Formula	Space group	Case	Method	Result	lab value
Na6NbPS8	F-43m	-	HSE06	calculated electronic band gap 3.87 eV	-
trigonal As2 Ca1 O6	P3̄1m	-	r²SCAN+rVV10	calculated density 4.64 g/cm^3; energy relative to the most stable decomposition products -96 meV per atom; cohesive energy (E_coh) 4.82 eV atom⁻¹	-
SrBiFe2O6	R-3	-	r2SCAN	largest atom-resolved magnetic moment 3.73 μB; magnetization 0.40 T; magnetic energy difference ΔE = E_other − E_FM (lowest-energy other order) -104 meV per magnetic atom	-
rhombohedral Co17 Lu2	R3̄m	transition: Curie	PBE force theorem, Monte Carlo	force-theorem Curie point 1206 K	Co17 Lu2 (P63/mmc): Curie temperature 1196 K
monoclinic Cu4 Fe1 Li1 O8	P2/m	-	r2SCAN	E_f -0.89 eV atom⁻¹	-
monoclinic Ca1 N4 Nb2	P2/c	-	HSE06	calculated electronic band gap 2.17 eV	-
defect chalcopyrite zinc aluminum selenide	-	-	DD-r²SCANH with spin-orbit coupling	calculated electronic band gap 3.80 eV	band gap 3.52 eV (at 13 K, by optical spectroscopy, on a single crystal)
hexagonal Mg(OH)Cl (magnesium hydroxide chloride)	P6₃mc	-	r²SCAN+D3	E_f -2.05 eV atom⁻¹	Mg(OH)Cl (phase not stated): formation enthalpy -191.3 kcal/mol (298 K)
half-Heusler LuNiBi	-	-	r2SCAN	K_0 93 GPa	-
trigonal Li3 Sb2 Sc1	P3̄m1	-	r2SCAN	cell volume per atom 19.7 Å³ per atom	-
orthorhombic Ba1 Lu2 Ni1 O5	Immm	-	PBE	E_f -2.65 eV atom⁻¹	-
monoclinic I₂O₅ (iodine(V) oxide)	Cc	-	HSE06	calculated lowest direct bandgap 3.83 eV	-
trigonal Al1 F6 Lu1	P3̄1c	-	r2SCAN	E_f -4.09 eV atom⁻¹	-
Cs2CoO3	I212121	-	r²SCAN+U	magnetic moment 0.00 μB per atom	-
tetragonal Ag2 As2 Ba1	I4/mmm	-	HSEsol	magnetic moment 0.00 μB per atom	-
rhombohedral Bi2 Te4 V1	R3̄m	-	r²SCAN+rVV10	calculated density 7.35 g/cm^3; energy relative to the most stable decomposition products 38 meV per atom; cohesive energy (E_coh) 3.20 eV atom⁻¹	-
hexagonal Cu1 Hf5 Sn3	P6₃/mcm	-	r2SCAN	calculated density 11.89 g/cm^3; energy relative to the most stable decomposition products -20 meV per atom; cohesive energy (E_coh) 5.47 eV atom⁻¹; electronic density of states at the Fermi level N(E_F) 0.76 per eV per atom	-
orthorhombic Ba1 Lu2 O4	Pnma	-	DD-r²SCANH with spin-orbit coupling	calculated electronic band gap 5.70 eV	-
rhombohedral Zn₂P₂Se₆ (zinc phosphorus triselenide)	R3̄	gap: HSE06, wavelength: 589, thickness: 500	r²SCAN+rVV10 with independent particles and HSE06's gap, at 589 nm	real part of the refractive index at 589 nm (provided the direct gap exceeds the photon energy) 3.06; birefringence Δn at 589 nm for a photon energy below the direct gap 0.627	-
K2RuNbO6	Fmm2	-	r2SCAN	E_f -2.01 eV atom⁻¹	-
Be2VF7	Imma	-	r²SCAN+U	calculated density 1.44 g/cm^3; energy relative to the most stable decomposition products 43 meV per atom	-
orthorhombic Cr1 K2 S2	Ibam	double counting: following, kelvin: 600	PBEsol+DMFT at 600 K	magnetic-ion share of the DOS at whichever edge of that gap has the smaller share 0.0 %	-
Ca7Tl3N2	Cmmm	-	PBE	calculated density 5.08 g/cm^3; energy relative to the most stable decomposition products 5 meV per atom; cohesive energy (E_coh) 3.12 eV atom⁻¹; electronic density of states at the Fermi level N(E_F) 0.48 per eV per atom	-
Ti3Sn2B4	P-6m2	-	PBE	cell volume per atom 12.9 Å³ per atom	-